TiSO5 [Pnma], at 1.5 GPa by PBEsol => volume 13.5 Å³/atom; vs expt.: TiSO5 (Pnma) at ambient pressure: volume 12.95 Å³/atom (298 K, diffraction)
SnSi4Ge5 [R3m], -1% biaxial strain in the (10-10) plane by PET-OMat-S (machine-learned potential) => volume 23.0 Å³/atom
Li8WO6 [R-3] by MACE-MPA-0 (machine-learned potential) => volume 9.1 Å³/atom
thallium arsenic selenide [R3m, rhombohedral] by PET-MAD-S 1.6 (machine-learned potential) => volume 30.5 Å³/atom; vs expt.: volume 28.50 Å³/atom (diffraction)